lithium tungstate in R-3 by r²SCANh -> calculated band gap 6.59 eV; vs experimental value: optical gap = 4.1 eV (direct allowed Tauc fit, UV-Vis Kubelka-Munk Tauc plot)
VAlTe2O8 in P2_1/c, after r2SCAN+rVV10 structural relaxation by an optimally tuned hybrid with spin-orbit coupling -> calculated band gap 4.71 eV; vs experimental value: band gap = 2.9 eV (UV-vis diffuse reflectance)
scheelite-type CaMoO4 in I41/a by B3LYP -> calculated band gap 5.29 eV; vs experimental value: band gap = 3.87 eV (powder, optical band gap)
Ba2ZrS4 (barium zirconium sulfide) in I4/mmm, after r2SCAN+rVV10 structural relaxation by an optimally tuned hybrid with spin-orbit coupling -> calculated band gap 1.75 eV
benitoite-type TiBaSi3O9 by r²SCAN+rVV10 -> calculated band gap 3.73 eV
tungsten oxytetrafluoride in P-1 by r²SCAN0 -> calculated band gap 7.59 eV
rhodochrosite (manganese carbonate) in R-3c by r²SCAN+D3 (remark: D3 may have made this false) -> calculated band gap 3.42 eV
orthorhombic Ag8GeS6 by DFT-r2SCAN -> calculated band gap 0.95 eV; vs experimental value: band gap = 1.39 eV (single crystal, photocurrent quantum yield spectra)